Relaxed structures from a DFT study of K on Si's site in Si2CN4 (Aea2)

They can include metastable forms and reference structures, such as a clean host or a free molecule. Learned potentials proposed many of the starting structures, and made any amorphous part.

A periodic cell (C24KN96Si47, charge +3), relaxed in r2SCAN:
168
Lattice="0 -13.9259 0 0 0 -14.5487 10.9346 -6.963 -7.2743" pbc="T T T"
N 10.38 -17.026 -21.234
Si 7.702 -18.02 -19.367
Si 10.553 -16.862 -19.38
Si 8.788 -9.719 -19.327
N 8.056 -5.732 -19.038
C 8.254 -6.915 -18.89
N 8.471 -8.103 -18.839
N 8.97 -17.081 -18.694
N 7.529 -10.712 -18.688
N 6.168 -17.697 -18.638
N 10.28 -10.225 -18.63
Si 8.761 -16.767 -16.983
Si 7.701 -11.144 -17.019
Si 4.962 -9.847 -17.02
Si 6 -4.14 -16.965
Si 10.473 -9.901 -16.943
C 8.18 -13.971 -16.794
N 8.006 -12.78 -16.808
N 8.336 -15.164 -16.727
N 10.92 -8.288 -16.677
N 5.59 -5.872 -16.702
C 10.892 -7.084 -16.62
N 10.852 -19.804 -16.514
C 5.323 -6.997 -16.427
N 7.535 -17.78 -16.251
N 6.181 -10.764 -16.259
N 10.25 -17.133 -16.21
N 8.922 -10.214 -16.244
N 3.449 -10.068 -16.208
N 5.022 -8.198 -16.151
N 4.792 -3.182 -16.2
Si 3.911 -9.08 -14.888
Si 7.704 -18.13 -14.557
Si 6.022 -11.147 -14.566
N 0.522 -10.425 -14.65
Si 8.748 -9.834 -14.575
Si 2.174 -4.002 -14.57
Si 4.983 -16.774 -14.503
Si 10.412 -16.759 -14.528
N 2.408 -5.685 -14.411
N 10.774 -15.137 -14.284
C 5.462 -13.945 -14.294
N 5.519 -12.734 -14.288
N 8.303 -8.221 -14.347
C 8.215 -7.018 -14.344
C 2.627 -6.849 -14.31
N 8.103 -5.818 -14.296
N 5.391 -15.149 -14.244
N 2.825 -8.055 -14.171
N 0.179 -0.872 -14.079
N 4.846 -10.059 -13.862
N 6.165 -17.825 -13.813
N 8.885 -17.123 -13.804
N 7.54 -10.819 -13.824
N 10.27 -10.139 -13.819
N 0.684 -3.653 -13.785
N 3.456 -3.203 -13.767
C 0.872 -13.862 -13.642
N 1.496 -12.876 -13.269
Si 10.389 -9.702 -12.163
Si 0.522 -4.234 -12.158
Si 8.695 -16.727 -12.148
Si 7.678 -11.113 -12.128
Si 4.804 -9.943 -12.136
N 0.093 -5.888 -12.096
Si 6.034 -4.326 -12.136
Si 3.284 -3.042 -12.065
N 10.649 -8.045 -11.963
C 0.101 -7.091 -12.018
C 10.877 -20.794 -11.86
N 8.286 -15.123 -11.859
C 8.188 -13.92 -11.879
Si 2.071 -11.872 -11.875
N 0.116 -8.303 -11.917
C 5.371 -7.137 -11.853
N 5.776 -5.994 -11.903
N 8.092 -12.721 -11.828
N 4.962 -8.276 -11.767
N 2.904 -15.373 -11.667
N 3.305 -10.593 -11.504
N 7.515 -17.739 -11.4
N 6.133 -10.798 -11.395
N 8.894 -10.115 -11.383
N 2.051 -4.036 -11.377
N 4.795 -3.414 -11.355
N 10.224 -17.006 -11.332
N 0.628 -11.06 -11.347
C 2.74 -14.272 -11.237
N 2.565 -13.13 -10.83
Si 3.169 -10.048 -9.808
Si 7.696 -17.988 -9.725
Si 4.932 -16.846 -9.711
Si 10.282 -16.444 -9.723
Si 6.032 -11.183 -9.704
Si 8.72 -9.661 -9.735
N 2.772 -8.398 -9.712
C 8.23 -6.833 -9.67
Si 2.224 -4.372 -9.677
Si 0.445 -11.275 -9.612
N 8.201 -8.035 -9.634
C 2.681 -7.204 -9.577
N 5.26 -15.189 -9.532
N 10.691 -14.844 -9.478
C 5.558 -14.017 -9.493
N 8.289 -5.636 -9.466
C 10.846 -13.64 -9.448
N 5.877 -12.851 -9.408
N 2.587 -6.006 -9.4
N 8.809 -16.888 -8.968
N 7.53 -10.634 -8.953
N 4.7 -10.313 -8.997
N 3.437 -3.349 -8.951
N 6.19 -17.755 -8.935
N 1.979 -10.912 -8.908
N 10.262 -9.797 -8.905
N 0.715 -3.958 -8.929
Si 8.692 -16.559 -7.297
Si 7.745 -10.911 -7.27
Si 4.863 -9.813 -7.349
Si 6.049 -4.164 -7.262
Si 3.286 -2.884 -7.298
Si 2.177 -11.186 -7.216
Si 10.519 -9.465 -7.198
N 5.146 -8.128 -7.25
Si 0.556 -4.199 -7.227
N 2.96 -15.164 -7.119
C 5.452 -6.971 -7.131
C 2.749 -13.981 -7.027
C 8.323 -13.732 -6.953
C 0.012 -6.984 -6.959
K 8.576 -6.749 -7.005
N 5.845 -5.83 -6.963
N 8.444 -14.946 -6.897
N 2.545 -12.799 -6.871
N 8.222 -12.531 -6.945
N 0.179 -5.795 -6.84
N 6.188 -10.625 -6.559
N 7.603 -17.674 -6.519
N 0.683 -10.753 -6.454
N 3.401 -10.181 -6.487
N 8.92 -9.803 -6.515
N 2.069 -3.798 -6.488
N 4.814 -3.225 -6.521
Si 4.962 -16.696 -4.865
Si 6.015 -11.05 -4.905
Si 0.518 -11.047 -4.763
Si 3.229 -9.716 -4.823
Si 2.211 -4.06 -4.795
N 5.412 -15.074 -4.67
C 5.492 -13.869 -4.688
N 5.575 -12.662 -4.655
N 2.917 -8.069 -4.612
C 2.724 -6.876 -4.556
N 0.153 -12.653 -4.413
N 2.548 -5.687 -4.429
N 4.815 -10.03 -4.134
N 0.705 -3.608 -4.075
N 3.451 -3.069 -4.085
N 2.002 -10.627 -3.944
Si 0.507 -3.871 -2.394
Si 3.316 -2.661 -2.418
Si 2.144 -10.987 -2.25
N 3.06 -14.916 -2.163
C 2.67 -13.777 -2.077
N 0.063 -5.489 -2.078
N 2.272 -12.635 -1.936
N 2.038 -3.551 -1.662
N 0.592 -10.354 -1.419

A periodic cell (C24KN96Si47, charge -2, atomic moments summing to 0.7 μB), relaxed in r2SCAN:
168
Lattice="0 -13.9259 0 0 0 -14.5487 10.9346 -6.963 -7.2743" pbc="T T T"
N 10.907 -8.177 -21.629
N 10.182 -16.804 -21.017
Si 7.677 -18.067 -19.405
Si 10.371 -16.688 -19.399
Si 8.72 -9.774 -19.407
C 8.129 -6.99 -19.167
N 7.986 -5.795 -19.199
N 8.212 -8.194 -19.086
C 10.918 -13.915 -18.959
N 10.701 -15.092 -18.812
N 7.536 -10.805 -18.669
N 10.241 -10.118 -18.656
N 8.873 -17.141 -18.597
Si 7.688 -11.146 -16.992
Si 4.946 -9.826 -16.987
Si 10.391 -9.741 -16.983
Si 5.996 -4.186 -16.973
Si 8.715 -16.78 -16.947
C 10.933 -20.86 -16.714
C 8.191 -13.97 -16.706
N 8.095 -12.766 -16.726
N 5.342 -8.207 -16.681
N 10.703 -8.12 -16.656
C 5.481 -7.011 -16.736
N 5.622 -5.814 -16.723
N 8.28 -15.169 -16.619
N 3.434 -10.182 -16.266
N 7.502 -17.763 -16.204
N 10.238 -17.113 -16.211
N 6.165 -10.806 -16.245
N 8.885 -10.156 -16.231
N 4.771 -3.232 -16.221
Si 4.917 -16.787 -14.552
Si 5.999 -11.146 -14.566
Si 3.222 -9.861 -14.595
Si 8.726 -9.794 -14.559
Si 7.662 -18.087 -14.529
Si 10.399 -16.751 -14.544
Si 2.186 -4.216 -14.54
N 5.286 -15.157 -14.297
N 10.749 -15.109 -14.296
C 5.468 -13.967 -14.319
C 10.925 -13.918 -14.335
N 5.662 -12.777 -14.282
N 2.796 -8.247 -14.297
N 8.34 -8.174 -14.28
C 2.688 -7.045 -14.321
C 8.191 -6.979 -14.291
N 2.601 -5.841 -14.278
N 8.036 -5.784 -14.235
N 6.145 -17.731 -13.784
N 8.878 -17.105 -13.802
N 2.185 -10.957 -13.8
N 7.508 -10.761 -13.81
N 4.77 -10.179 -13.829
N 10.241 -10.144 -13.803
N 0.667 -3.885 -13.8
N 3.406 -3.226 -13.799
C 0.06 -0.611 -13.228
N 0.106 -13.825 -12.281
Si 4.914 -9.787 -12.152
Si 8.744 -16.738 -12.12
Si 2.195 -11.116 -12.1
Si 7.669 -11.099 -12.129
Si 10.411 -9.777 -12.128
Si 0.522 -4.154 -12.111
Si 6.001 -4.143 -12.104
Si 3.265 -2.792 -12.138
N 2.999 -15.068 -11.924
N 8.32 -15.114 -11.888
C 8.189 -13.917 -11.897
N 8.051 -12.719 -11.853
N 5.342 -8.161 -11.947
N 10.803 -8.157 -11.873
C 5.485 -6.965 -11.916
C 2.837 -13.875 -11.845
N 5.637 -5.771 -11.826
N 2.767 -12.675 -11.699
N 0.206 -5.763 -11.743
N 7.517 -17.702 -11.366
N 10.255 -17.064 -11.401
N 0.685 -10.717 -11.378
N 6.146 -10.742 -11.393
N 3.409 -10.077 -11.375
N 8.889 -10.126 -11.388
N 2.034 -3.724 -11.372
N 4.772 -3.181 -11.371
Si 7.685 -18.027 -9.681
Si 10.476 -16.825 -9.668
Si 4.928 -16.72 -9.702
Si 0.538 -11.089 -9.711
Si 6.013 -11.083 -9.71
Si 8.757 -9.768 -9.707
Si 3.276 -9.741 -9.705
Si 2.196 -4.101 -9.706
N 5.239 -15.078 -9.476
C 10.923 -13.965 -9.464
C 5.47 -13.897 -9.471
N 8.377 -8.133 -9.485
C 2.757 -6.918 -9.455
C 8.192 -6.943 -9.48
N 10.795 -15.156 -9.426
N 0.225 -12.716 -9.361
N 5.699 -12.715 -9.413
N 2.955 -8.105 -9.404
N 8.017 -5.75 -9.404
N 2.57 -5.727 -9.441
N 2.049 -10.692 -8.954
N 7.521 -10.708 -8.962
N 4.795 -10.119 -8.967
N 10.257 -10.145 -8.959
N 0.685 -3.742 -8.955
N 6.157 -17.663 -8.949
N 8.916 -17.115 -8.94
N 3.418 -3.152 -8.942
K 10.517 -19.376 -7.439
Si 8.75 -16.647 -7.264
N 8.017 -15.088 -7.273
Si 2.21 -11.071 -7.285
Si 7.699 -11.083 -7.286
Si 4.962 -9.758 -7.294
Si 10.444 -9.767 -7.277
Si 0.53 -4.129 -7.288
Si 6.012 -4.103 -7.271
Si 3.261 -2.796 -7.266
C 8.066 -13.893 -7.158
C 2.743 -13.898 -7.051
C 5.484 -6.934 -7.07
N 5.618 -5.737 -7.051
N 2.882 -15.097 -6.997
N 2.608 -12.701 -7.048
N 8.094 -12.691 -6.998
N 5.348 -8.133 -7.037
N 0.166 -5.761 -7.044
N 3.446 -10.105 -6.56
N 7.52 -17.687 -6.526
N 0.698 -10.729 -6.528
N 6.172 -10.733 -6.546
N 8.899 -10.111 -6.533
N 2.04 -3.771 -6.527
N 4.773 -3.16 -6.516
Si 6.019 -11.122 -4.877
Si 3.299 -9.797 -4.874
Si 2.195 -4.156 -4.853
Si 4.93 -16.758 -4.831
Si 0.551 -11.082 -4.836
C 0.004 -13.918 -4.646
C 5.458 -13.94 -4.622
N 0.136 -12.723 -4.644
N 5.617 -12.746 -4.641
N 2.923 -8.168 -4.591
C 2.743 -6.978 -4.632
N 2.568 -5.784 -4.618
N 5.292 -15.132 -4.546
N 2.12 -10.807 -4.187
N 6.148 -17.731 -4.095
N 4.82 -10.139 -4.127
N 0.681 -3.802 -4.104
N 3.412 -3.201 -4.093
Si 2.192 -11.155 -2.471
Si 0.515 -4.186 -2.424
Si 3.247 -2.859 -2.409
N 2.735 -12.776 -2.298
C 2.794 -13.973 -2.23
N 0.099 -5.793 -2.181
N 2.869 -15.178 -2.115
N 0.703 -10.887 -1.868
N 2.042 -3.857 -1.674

A periodic cell (C24KN96Si47, atomic moments summing to 2.1 μB), relaxed in r2SCAN:
168
Lattice="0 -13.9259 0 0 0 -14.5487 10.9346 -6.963 -7.2743" pbc="T T T"
N 10.88 -8.239 -21.493
N 10.212 -17.132 -21.069
Si 10.424 -16.808 -19.45
Si 7.678 -18.085 -19.418
Si 8.712 -9.81 -19.384
C 8.119 -7.009 -19.169
N 7.971 -5.815 -19.191
N 10.796 -15.161 -19.121
N 8.252 -8.209 -19.114
N 7.519 -10.81 -18.652
N 10.251 -10.139 -18.662
N 8.914 -17.171 -18.644
Si 8.753 -16.779 -16.987
Si 7.678 -11.146 -16.971
Si 4.964 -9.783 -16.976
Si 10.4 -9.767 -16.98
Si 6.011 -4.15 -16.984
N 8.369 -15.151 -16.73
C 8.209 -13.959 -16.737
N 8.046 -12.764 -16.681
N 5.317 -8.161 -16.679
N 10.738 -8.143 -16.695
C 5.474 -6.966 -16.73
N 5.625 -5.771 -16.716
N 7.524 -17.731 -16.231
N 10.263 -17.113 -16.226
N 6.168 -10.763 -16.225
N 3.458 -10.163 -16.232
N 8.891 -10.162 -16.236
N 4.791 -3.185 -16.229
Si 7.673 -18.074 -14.556
Si 4.937 -16.752 -14.553
Si 10.41 -16.74 -14.558
Si 3.255 -9.813 -14.56
Si 8.734 -9.781 -14.564
Si 2.22 -4.17 -14.567
Si 6.006 -11.116 -14.549
C 2.697 -7.004 -14.355
N 5.282 -15.123 -14.28
N 10.765 -15.106 -14.304
C 5.46 -13.931 -14.309
C 10.923 -13.912 -14.327
N 5.632 -12.739 -14.279
N 2.812 -8.203 -14.308
N 8.342 -8.162 -14.304
C 8.193 -6.966 -14.322
N 2.588 -5.802 -14.349
N 8.04 -5.772 -14.275
N 6.157 -17.712 -13.805
N 8.888 -17.098 -13.819
N 2.147 -10.882 -13.814
N 7.519 -10.744 -13.802
N 4.783 -10.144 -13.805
N 10.251 -10.121 -13.807
N 0.691 -3.857 -13.801
N 3.421 -3.203 -13.803
C 0.004 -0.59 -13.173
N 0.032 -13.693 -12.299
Si 8.72 -16.719 -12.152
Si 2.223 -11.116 -12.115
Si 7.675 -11.089 -12.123
Si 4.929 -9.772 -12.122
Si 10.401 -9.74 -12.138
Si 0.529 -4.187 -12.104
Si 6.002 -4.138 -12.128
Si 3.265 -2.821 -12.131
C 10.892 -20.836 -11.884
N 2.89 -15.114 -11.903
N 8.294 -15.105 -11.902
C 2.823 -13.909 -11.885
C 8.177 -13.906 -11.903
N 5.324 -8.147 -11.901
N 10.752 -8.108 -11.872
C 0.007 -7.005 -11.87
C 5.473 -6.952 -11.905
N 2.764 -12.704 -11.817
N 8.053 -12.709 -11.843
N 0.151 -5.8 -11.825
N 5.626 -5.757 -11.848
N 7.522 -17.705 -11.39
N 10.251 -17.007 -11.408
N 0.719 -10.766 -11.367
N 6.158 -10.732 -11.376
N 3.421 -10.101 -11.363
N 8.891 -10.11 -11.377
N 2.043 -3.783 -11.379
N 4.78 -3.169 -11.384
Si 7.669 -18.032 -9.71
Si 4.933 -16.729 -9.709
Si 10.362 -16.631 -9.719
Si 0.557 -11.114 -9.695
Si 5.998 -11.092 -9.7
Si 3.272 -9.76 -9.691
Si 8.725 -9.759 -9.702
Si 2.205 -4.129 -9.699
C 5.472 -13.91 -9.467
C 8.185 -6.936 -9.471
N 5.308 -15.104 -9.448
N 10.62 -14.998 -9.423
C 0.011 -13.917 -9.427
C 10.859 -13.822 -9.445
N 5.638 -12.717 -9.425
N 2.906 -8.135 -9.401
N 8.321 -8.133 -9.439
C 2.744 -6.942 -9.443
N 2.587 -5.747 -9.419
N 8.095 -5.732 -9.411
N 0.22 -12.734 -9.344
N 6.146 -17.708 -8.967
N 8.874 -17.069 -8.969
N 7.52 -10.734 -8.954
N 0.687 -3.772 -8.96
N 3.417 -3.151 -8.958
N 2.064 -10.733 -8.938
N 4.79 -10.12 -8.945
N 10.249 -10.08 -8.945
K 10.666 -19.508 -7.762
Si 8.767 -16.733 -7.268
Si 2.209 -11.09 -7.264
Si 7.65 -11.117 -7.28
Si 10.391 -9.872 -7.255
Si 4.942 -9.766 -7.27
Si 0.529 -4.133 -7.284
Si 6.002 -4.132 -7.287
Si 3.264 -2.8 -7.279
N 8.28 -15.116 -7.066
C 8.165 -13.922 -7.061
N 2.886 -15.106 -6.997
C 2.737 -13.908 -7.022
N 2.589 -12.713 -6.981
N 8.043 -12.72 -6.995
N 5.325 -8.148 -6.989
C 5.469 -6.952 -7.041
N 0.142 -5.753 -7.014
N 5.618 -5.757 -7.032
N 7.519 -17.718 -6.544
N 0.695 -10.727 -6.516
N 6.15 -10.745 -6.522
N 8.875 -10.154 -6.521
N 3.426 -10.112 -6.525
N 2.046 -3.777 -6.535
N 4.78 -3.169 -6.537
Si 4.947 -16.751 -4.861
Si 5.992 -11.12 -4.851
Si 2.2 -4.134 -4.859
Si 0.529 -11.064 -4.836
Si 3.28 -9.768 -4.85
N 5.312 -15.127 -4.587
C 5.447 -13.931 -4.616
N 5.573 -12.732 -4.581
C 2.7 -6.961 -4.594
N 2.523 -5.768 -4.574
N 0.083 -12.674 -4.547
N 2.867 -8.156 -4.55
N 6.164 -17.715 -4.11
N 2.089 -10.793 -4.128
N 4.801 -10.117 -4.106
N 0.694 -3.73 -4.107
N 3.432 -3.187 -4.107
Si 2.219 -11.09 -2.424
Si 0.538 -4.075 -2.434
Si 3.29 -2.803 -2.436
N 2.971 -15.087 -2.203
C 2.705 -13.913 -2.178
N 2.405 -12.745 -2.082
N 0.15 -5.677 -2.125
N 0.694 -10.623 -1.893
N 2.05 -3.734 -1.675

A periodic cell (C24KN96Si47, charge +2, atomic moments summing to 0.7 μB), relaxed in r2SCAN:
168
Lattice="0 -13.9259 0 0 0 -14.5487 10.9346 -6.963 -7.2743" pbc="T T T"
N 10.335 -17.031 -21.188
Si 7.7 -18.028 -19.417
Si 10.534 -16.857 -19.415
Si 8.788 -9.723 -19.356
N 8.122 -5.744 -19.271
C 8.291 -6.929 -19.097
N 8.495 -8.104 -18.908
N 6.17 -17.734 -18.651
N 8.954 -17.097 -18.699
N 7.53 -10.714 -18.7
N 10.277 -10.233 -18.645
Si 8.749 -16.782 -17.001
Si 7.705 -11.154 -17.038
Si 4.956 -9.873 -17.03
Si 10.464 -9.901 -16.963
Si 6.003 -4.165 -16.977
C 8.177 -13.985 -16.805
N 8.017 -12.791 -16.828
N 8.32 -15.179 -16.726
N 10.9 -8.286 -16.691
N 5.598 -5.895 -16.71
C 10.886 -7.081 -16.631
N 10.866 -19.802 -16.517
C 5.33 -7.022 -16.441
N 7.534 -17.797 -16.256
N 6.186 -10.784 -16.27
N 8.921 -10.224 -16.251
N 10.239 -17.14 -16.223
N 3.445 -10.092 -16.225
N 5.03 -8.221 -16.166
N 4.794 -3.207 -16.209
Si 3.896 -9.111 -14.906
Si 7.701 -18.137 -14.561
Si 6.027 -11.158 -14.576
N 0.629 -10.356 -14.612
Si 8.745 -9.843 -14.584
Si 2.176 -4.016 -14.581
Si 4.979 -16.788 -14.514
Si 10.405 -16.766 -14.543
N 8.298 -8.227 -14.371
C 8.211 -7.024 -14.351
N 2.451 -5.688 -14.423
N 5.396 -15.163 -14.262
N 10.763 -15.14 -14.305
C 5.474 -13.96 -14.305
C 10.933 -13.949 -14.253
N 5.54 -12.75 -14.291
C 2.662 -6.853 -14.315
N 8.099 -5.826 -14.285
N 2.861 -8.055 -14.164
N 0.278 -0.954 -14.055
N 4.842 -10.079 -13.876
N 6.162 -17.831 -13.814
N 8.881 -17.127 -13.81
N 7.541 -10.824 -13.827
N 10.263 -10.142 -13.823
N 0.684 -3.697 -13.797
N 3.446 -3.194 -13.778
C 0.976 -13.96 -13.604
N 1.54 -12.924 -13.26
Si 4.804 -9.948 -12.15
Si 10.388 -9.704 -12.164
Si 0.517 -4.255 -12.163
Si 8.701 -16.725 -12.148
Si 7.682 -11.107 -12.128
N 0.093 -5.899 -12.067
Si 6.035 -4.319 -12.133
Si 3.278 -3.037 -12.076
N 10.657 -8.048 -11.974
C 0.101 -7.105 -11.968
C 10.87 -20.793 -11.874
N 8.265 -15.117 -11.906
C 8.189 -13.913 -11.893
Si 2.073 -11.87 -11.876
C 5.373 -7.136 -11.863
N 5.766 -5.988 -11.905
N 8.112 -12.712 -11.818
N 0.114 -8.31 -11.828
N 4.975 -8.279 -11.788
N 2.902 -15.368 -11.665
N 3.307 -10.593 -11.507
N 7.518 -17.733 -11.397
N 0.621 -11.067 -11.366
N 6.133 -10.8 -11.405
N 8.891 -10.102 -11.382
N 2.05 -4.033 -11.386
N 4.79 -3.401 -11.367
N 10.226 -16.996 -11.346
C 2.747 -14.269 -11.225
N 2.573 -13.126 -10.82
Si 3.174 -10.038 -9.816
Si 7.683 -17.971 -9.713
Si 4.919 -16.832 -9.722
Si 10.328 -16.481 -9.708
Si 6.029 -11.173 -9.711
Si 8.72 -9.657 -9.724
N 2.781 -8.387 -9.723
Si 2.217 -4.364 -9.686
Si 0.443 -11.27 -9.633
N 8.2 -8.049 -9.569
C 2.682 -7.194 -9.586
C 8.166 -6.85 -9.564
N 5.226 -15.173 -9.547
N 10.622 -14.835 -9.519
C 5.532 -14.003 -9.505
C 10.814 -13.643 -9.465
N 5.853 -12.839 -9.421
N 2.58 -5.997 -9.408
N 8.182 -5.644 -9.431
N 8.832 -16.912 -8.963
N 7.532 -10.65 -8.966
N 4.704 -10.298 -9.006
N 3.425 -3.339 -8.961
N 6.174 -17.717 -8.944
N 1.975 -10.899 -8.924
N 10.272 -9.8 -8.917
N 0.707 -3.951 -8.939
Si 4.872 -9.79 -7.355
K 9.724 -19.64 -7.303
Si 8.732 -16.552 -7.287
Si 7.744 -10.918 -7.282
Si 6.047 -4.153 -7.276
Si 3.278 -2.884 -7.301
Si 2.177 -11.179 -7.233
Si 10.516 -9.504 -7.204
N 5.144 -8.116 -7.25
Si 0.549 -4.199 -7.237
N 2.941 -15.166 -7.117
C 5.479 -6.963 -7.145
C 2.739 -13.98 -7.04
C 8.304 -13.729 -6.973
N 5.835 -5.812 -6.998
N 8.413 -14.938 -6.932
N 2.542 -12.795 -6.899
N 8.208 -12.527 -6.947
N 0.164 -5.797 -6.86
N 6.188 -10.624 -6.572
N 7.572 -17.618 -6.542
N 0.681 -10.752 -6.47
N 3.402 -10.178 -6.505
N 8.934 -9.847 -6.53
N 2.06 -3.803 -6.497
N 4.798 -3.229 -6.529
Si 4.966 -16.718 -4.872
Si 6.02 -11.062 -4.923
Si 0.514 -11.04 -4.777
Si 3.231 -9.732 -4.836
Si 2.208 -4.073 -4.804
N 5.412 -15.094 -4.668
C 5.507 -13.89 -4.697
N 5.605 -12.684 -4.673
N 2.926 -8.082 -4.613
C 2.725 -6.891 -4.566
N 0.135 -12.649 -4.433
N 2.54 -5.703 -4.445
N 4.814 -10.058 -4.145
N 0.702 -3.619 -4.085
N 3.453 -3.088 -4.091
N 2.007 -10.645 -3.974
Si 0.507 -3.888 -2.4
Si 3.318 -2.674 -2.426
Si 2.101 -10.983 -2.26
N 3.084 -14.931 -2.172
C 2.694 -13.787 -2.098
N 0.061 -5.493 -2.078
N 2.297 -12.647 -1.967
N 2.038 -3.559 -1.671
N 0.602 -10.399 -1.489

A periodic cell (C24KN96Si47, charge -2, atomic moments summing to 0.7 μB), relaxed in r2SCAN:
168
Lattice="0 -13.9259 0 0 0 -14.5487 10.9346 -6.963 -7.2743" pbc="T T T"
N 10.855 -8.176 -21.591
N 10.181 -16.89 -21.025
Si 7.667 -18.099 -19.406
Si 10.373 -16.731 -19.412
Si 8.714 -9.805 -19.411
C 8.102 -7.02 -19.159
N 7.932 -5.829 -19.16
N 8.204 -8.224 -19.102
C 10.914 -13.94 -18.996
N 10.709 -15.12 -18.873
N 7.532 -10.831 -18.662
N 10.237 -10.137 -18.661
N 8.877 -17.182 -18.606
Si 8.72 -16.796 -16.962
Si 7.682 -11.158 -16.983
Si 4.951 -9.812 -16.987
Si 10.392 -9.753 -16.991
Si 5.987 -4.174 -16.976
N 8.3 -15.176 -16.68
C 8.183 -13.978 -16.713
N 8.057 -12.777 -16.678
N 5.348 -8.195 -16.676
N 10.719 -8.132 -16.675
C 5.475 -6.998 -16.735
N 5.6 -5.799 -16.726
N 3.443 -10.164 -16.264
N 7.496 -17.76 -16.209
N 10.239 -17.121 -16.214
N 6.166 -10.793 -16.239
N 8.887 -10.168 -16.236
N 4.772 -3.209 -16.221
Si 5.997 -11.133 -14.561
Si 3.221 -9.839 -14.594
Si 8.726 -9.793 -14.567
Si 2.188 -4.19 -14.552
Si 7.651 -18.087 -14.535
Si 4.914 -16.773 -14.547
Si 10.39 -16.749 -14.55
N 5.279 -15.143 -14.288
N 10.725 -15.103 -14.31
C 5.47 -13.954 -14.313
C 10.908 -13.913 -14.335
N 5.672 -12.766 -14.278
N 2.79 -8.225 -14.3
N 8.335 -8.171 -14.317
C 2.701 -7.021 -14.346
C 8.176 -6.977 -14.307
N 2.632 -5.815 -14.332
N 8.009 -5.786 -14.234
N 6.137 -17.727 -13.786
N 8.869 -17.111 -13.811
N 2.181 -10.934 -13.801
N 7.51 -10.754 -13.808
N 4.765 -10.17 -13.827
N 10.239 -10.129 -13.805
N 0.666 -3.885 -13.807
N 3.401 -3.205 -13.799
C 0.018 -0.589 -13.203
N 0.086 -13.779 -12.276
Si 8.718 -16.726 -12.136
Si 2.2 -11.118 -12.102
Si 7.67 -11.092 -12.126
Si 4.912 -9.785 -12.149
Si 10.399 -9.746 -12.132
Si 0.518 -4.175 -12.12
Si 5.992 -4.144 -12.105
Si 3.255 -2.797 -12.132
N 8.234 -15.11 -11.952
N 5.332 -8.156 -11.965
C 10.906 -20.84 -11.913
N 2.975 -15.082 -11.875
C 8.155 -13.91 -11.916
N 10.767 -8.116 -11.894
C 5.479 -6.963 -11.915
C 2.834 -13.884 -11.844
N 8.066 -12.708 -11.83
N 0.187 -5.783 -11.757
N 5.633 -5.77 -11.81
N 2.783 -12.68 -11.741
N 7.512 -17.708 -11.373
N 10.237 -17.012 -11.414
N 0.693 -10.734 -11.373
N 6.146 -10.739 -11.39
N 3.411 -10.082 -11.367
N 8.884 -10.112 -11.387
N 2.029 -3.748 -11.375
N 4.766 -3.181 -11.372
Si 7.673 -18.036 -9.686
Si 4.925 -16.73 -9.702
Si 10.426 -16.744 -9.682
Si 0.54 -11.103 -9.708
Si 6.004 -11.092 -9.71
Si 8.735 -9.766 -9.702
Si 3.273 -9.748 -9.698
Si 2.192 -4.11 -9.705
N 5.272 -15.097 -9.462
N 10.599 -15.056 -9.465
C 5.46 -13.908 -9.474
C 10.856 -13.887 -9.469
N 8.3 -8.146 -9.485
C 8.158 -6.95 -9.474
C 0.002 -13.908 -9.44
N 5.645 -12.717 -9.427
N 2.944 -8.114 -9.392
C 2.755 -6.925 -9.445
N 8.022 -5.753 -9.395
N 2.575 -5.733 -9.432
N 0.218 -12.725 -9.343
N 6.142 -17.69 -8.953
N 7.519 -10.74 -8.963
N 4.796 -10.118 -8.963
N 10.244 -10.108 -8.956
N 0.681 -3.753 -8.954
N 8.889 -17.113 -8.945
N 2.051 -10.707 -8.948
N 3.41 -3.149 -8.946
K 10.665 -19.395 -7.541
Si 8.747 -16.699 -7.256
Si 2.205 -11.067 -7.274
Si 7.685 -11.12 -7.286
Si 4.963 -9.767 -7.289
Si 10.426 -9.767 -7.264
Si 0.524 -4.128 -7.284
Si 5.997 -4.124 -7.276
Si 3.257 -2.792 -7.27
N 8.031 -15.135 -7.196
C 8.058 -13.937 -7.125
C 5.467 -6.949 -7.062
N 5.555 -5.748 -7.057
N 2.88 -15.092 -7.001
C 2.739 -13.893 -7.04
N 2.602 -12.696 -7.018
N 8.059 -12.731 -7.003
N 5.374 -8.151 -7.012
N 0.154 -5.756 -7.029
N 3.441 -10.095 -6.555
N 7.509 -17.736 -6.53
N 6.162 -10.756 -6.544
N 0.693 -10.715 -6.522
N 8.888 -10.154 -6.534
N 2.036 -3.766 -6.527
N 4.77 -3.161 -6.524
Si 6.011 -11.129 -4.871
Si 3.301 -9.78 -4.87
Si 2.186 -4.137 -4.851
Si 4.933 -16.759 -4.842
Si 0.535 -11.046 -4.828
N 5.303 -15.136 -4.559
C 5.446 -13.941 -4.62
N 0.101 -12.681 -4.605
N 5.58 -12.743 -4.62
N 2.943 -8.147 -4.581
C 2.734 -6.96 -4.622
N 2.524 -5.773 -4.607
N 2.113 -10.787 -4.186
N 6.144 -17.731 -4.099
N 4.822 -10.13 -4.125
N 0.679 -3.752 -4.102
N 3.416 -3.193 -4.098
Si 2.165 -11.086 -2.463
Si 0.518 -4.126 -2.421
Si 3.258 -2.817 -2.419
N 2.932 -15.119 -2.169
C 2.752 -13.923 -2.221
N 2.578 -12.735 -2.217
N 0.161 -5.737 -2.147
N 0.706 -10.716 -1.86
N 2.039 -3.783 -1.673
